Computed values

According to r2SCAN+rVV10, SnV2O7 [Pa-3] has a volume per atom of 17 Å^3/atom.

At the r²SCAN level, HfNi5 [F-43m] shows a volume per atom of 12 Å^3/atom.

According to r²SCAN, tetragonal GdNbO4 has a volume per atom of 13 Å^3/atom.

According to r²SCAN, Lu3Hg5Tl [#193] has a volume per atom of 23 Å^3/atom.

At the r²SCAN level, AgZn3GaS5 [#20] shows a volume per atom of 20 Å^3/atom.

At the r²SCAN level, CdAl4As4S [#160] shows a volume per atom of 23 Å^3/atom.

According to HSE, PbZrO3 [#38] has a volume per atom of 15 Å^3/atom. Experimentally, it has a volume of 14.36 Å³/atom (diffraction).

According to r2SCAN+rVV10, LiHg2AlSe4 [I-4] has a volume per atom of 26 Å^3/atom.

According to r²SCAN, ScCu3 [#139] has a volume per atom of 14 Å^3/atom.

According to r²SCAN, FeCo4 [I4/m] has a volume per atom of 11 Å^3/atom.

At the r2SCAN+rVV10 level, dry ice (CO2) shows a volume per atom of 13 Å^3/atom. Measurements on CO2 (Pa-3) find a volume of 14.82 Å³/atom (150 K, diffraction).

At the r²SCAN level, Ca4MgCu [#216] shows a volume per atom of 32 Å^3/atom.

At the r²SCAN level, Pd2InAl [#225] shows a volume per atom of 16 Å^3/atom.

At the r2SCAN+rVV10 level, BiSb2Se4 [Cmcm] shows a volume per atom of 27 Å^3/atom.

At the r²SCAN level, HfTaAs [#62] shows a volume per atom of 18 Å^3/atom.

At the r²SCAN level, Ti7AgAl24 [#123] shows a volume per atom of 16 Å^3/atom.

At the r²SCAN level, CaAl2Si2 [I4/mmm] shows a volume per atom of 19 Å^3/atom. When CaAl2Si2 (P-3m1) is measured, the volume is 21.11 Å³/atom (diffraction).

According to r2SCAN+U, CoTi7V16O32 [#121] has a volume per atom of 11 Å^3/atom.

According to HSE, ZrGa8C7 [#166] has a volume per atom of 12 Å^3/atom.

According to r²SCAN, ScIr2Al [#225] has a volume per atom of 15 Å^3/atom.

According to r²SCAN, Ti3GaO [Pm-3m] has a volume per atom of 14 Å^3/atom.

At the r²SCAN level, Sr2Ti3O8 [#12] shows a volume per atom of 13 Å^3/atom.

According to GGA-PBEsol, LaNi5Ge3 [#63] has a volume per atom of 15 Å^3/atom.

According to r²SCAN, Mg2SiO4 [#36] has a volume per atom of 9 Å^3/atom. In experiments on Mg2SiO4 (Pnma), the volume is 10.33 Å³/atom (298 K, diffraction).